Crystal  Space group  Theory  Remark  Result  measured
Ti₆BN₃(20-1) slab  P2₁/m, no. 11  r2SCAN meta-GGA  -  surface energy per unit area 2.00 J/m2  -
cubic cadmium(II) sulfide  F-43m, no. 216  r²SCANh  without LO-TO splitting  top zone-centre optical mode 230 cm⁻¹  CdS (F-43m): highest zone-centre phonon 246 cm⁻¹ (film, 4.1 nm, 100 K, in situ resonant Raman)
Sc₂OsZn  Fm-3m, no. 225  r2SCAN meta-GGA  -  mass density 8.35 g/cm^3; energy relative to competing phases 24 meV per atom; cohesive energy (E_coh) 4.86 eV per atom; density of states at the Fermi level 0.45 per eV per atom  -
ScSbS₃  P2₁/m, no. 11  r²SCAN+D4  -  lattice thermal conductivity along the most conductive direction at 300 K (dispersion-corrected r2SCAN) 8.7 W/m·K  -